First-principles data

At the HISS level, a (001)-oriented surface of indium(II) bromide in Pnna, orthorhombic (t_film = 10.3 Å) shows a valence band maximum below the vacuum level of 7.45 eV.

According to r2SCAN+rVV10, the (010) surface of BaHOBr in Pnma (4.3 Å film) has a valence band maximum below the vacuum level of 6.68 eV.

According to PBEsol, a (100)-oriented surface of TeSe in P2₁2₁2₁, orthorhombic (t_film = 9.5 Å) has a valence band maximum below the vacuum level of 4.88 eV.

At the HSE03 level, an ultrathin sheet of tin diiodide in C2/m, monoclinic (number of layers: 1) shows a valence band maximum below the vacuum level of 6.21 eV. When SnI2 (C2/m) is measured, the ionisation energy is 5.64 eV (film, UPS).

According to HSE06, a slab cut parallel to the (112̄0) plane of Ba₄CaTe₅ (barium calcium telluride) (approximately 10 Å thick, {110} in cubic notation, with strontium replacing the outermost barium) has a valence band maximum below the vacuum level of 4.79 eV.

According to r2SCAN, a (112̄0)-oriented surface of Pb₂SnS₂Te in P3̄m1, trigonal (t_film = 8.5 Å) has a valence band maximum below the vacuum level of 4.64 eV.

At the SCAN+rVV10 level, an ultrathin sheet of WMoS₄ (tungsten molybdenum sulfide) shows a valence band maximum below the vacuum level of 6.07 eV.

According to HSE06, a (112̄0)-oriented surface of BaSrSeTe in R3m, rhombohedral (t_film = 11.6 Å) has a valence band maximum below the vacuum level of 4.39 eV.

At the HSE06 level, a (100)-oriented surface of NiGaO₃ (nickel gallium oxide) in R3̄, rhombohedral (t_film = 8.2 Å) shows a valence band maximum below the vacuum level of 8.61 eV.

At the r2SCAN level, a (110)-oriented surface of tin(II) sulfide in P4/nmm, tetragonal (t_film = 8.8 Å) shows a valence band maximum below the vacuum level of 4.81 eV. Experimentally, SnS (Pnma) has an ionisation energy of 4.71 eV (single crystal, 300 K, XPS).

According to PBEsol, a (101̄0)-oriented surface of LaScNiP₂ (lanthanum scandium nickel phosphide) in P6₃mc, hexagonal (t_film = 3.5 Å) has a valence band maximum below the vacuum level of 2.83 eV.

At the HSE06 level, a (100)-oriented surface of MgPbS₂ (magnesium lead sulfide) in C2/m, monoclinic (t_film = 14.0 Å) shows a valence band maximum below the vacuum level of 4.64 eV.

At the PBEsol level, a (110)-oriented surface of zinc carbodiimide in I4̄2d, tetragonal (t_film = 12.4 Å) shows a valence band maximum below the vacuum level of 6.15 eV.

According to PBEsol, the (100) surface of In2Ga2S5Se in C2 (4.6 Å film) has a valence band maximum below the vacuum level of 6.01 eV.

According to MS0, a (001)-oriented surface of Ba₂VO₄ (barium vanadium oxide) in I4/mmm, tetragonal (t_film = 13.3 Å) has a valence band maximum below the vacuum level of 1.41 eV.

At the r2SCAN+D3(BJ) level, an ultrathin sheet of InGaSeTe in P3m1, trigonal (number of layers: 1) (remark: doubtful) shows a valence band maximum below the vacuum level of 5.46 eV.

According to r2SCAN+D3(BJ), a (010)-oriented surface of Mg₅SSe₄ in Immm, orthorhombic (t_film = 10.8 Å) has a valence band maximum below the vacuum level of 5.48 eV.

According to MS-PBEl, a (112̄0)-oriented surface of Na₂CdSTe in P3m1, trigonal (t_film = 11.4 Å) has a valence band maximum below the vacuum level of 4.73 eV.

At the r2SCAN level, a (112̄0)-oriented surface of SrAg₂Te₂ (strontium silver telluride) in P3̄m1, trigonal (t_film = 11.6 Å) shows a valence band maximum below the vacuum level of 4.53 eV.

At the HISS level, a (112̄0)-oriented surface of KMg₂Cd₂As₃ (potassium magnesium cadmium arsenide) in R3̄m, rhombohedral (t_film = 6.6 Å) shows a valence band maximum below the vacuum level of 5.02 eV.

At the HSE06 level, the (110) surface of K2YO6I in Fm-3m (11.6 Å film) shows a valence band maximum below the vacuum level of 6.51 eV.

At the r2SCAN+rVV10 level, a sheet of HfSnPtSe6 shows a valence band maximum below the vacuum level of 6.05 eV.

At the r2SCAN level, a (100)-oriented surface of Hg₂Zn₃S₄Se in I4̄m2, tetragonal (t_film = 7.9 Å) shows a valence band maximum below the vacuum level of 5.85 eV.

At the r2SCAN+rVV10 level, a (010)-oriented surface of ZnBi₂O₄ (zinc bismuth oxide) in C2/m, monoclinic (t_film = 8.5 Å) shows a valence band maximum below the vacuum level of 5.31 eV.

According to LDA, the (001) surface of RbHgBr3 in C2/m (20.4 Å film) has a valence band maximum below the vacuum level of 6.39 eV.

At the r2SCAN+rVV10 level, a (100)-oriented surface of Rb₂MgCl₂I₂ in I4/mmm, tetragonal (t_film = 10.2 Å) shows a valence band maximum below the vacuum level of 5.67 eV.

At the r2SCAN level, a (010)-oriented surface of K₂HgTe₂ (potassium mercury telluride) in C2/m, monoclinic (t_film = 10.6 Å) shows a valence band maximum below the vacuum level of 4.84 eV.

At the r2SCAN level, a (110)-oriented surface of CaAg₂TeSe₄ in Imma, orthorhombic (t_film = 11.3 Å) shows a valence band maximum below the vacuum level of 4.90 eV.

At the PBEsol level, an ultrathin sheet of GaAlSe₃ (gallium aluminum selenide) shows a valence band maximum below the vacuum level of 6.16 eV.

At the HSE06 level, a (110)-oriented surface of Ba₂SrSeO₆ in Fm3̄m, cubic (t_film = 8.8 Å) shows a valence band maximum below the vacuum level of 5.67 eV.

According to r2SCAN, a (100)-oriented surface of In₂Ga₃Sb₅ (indium gallium antimonide) in I4̄m2, tetragonal (t_film = 4.4 Å) has a valence band maximum below the vacuum level of 4.90 eV.

At the r2SCAN level, an ultrathin sheet of InSbO₃ in R3̄, rhombohedral (number of layers: 1) shows a valence band maximum below the vacuum level of 5.78 eV.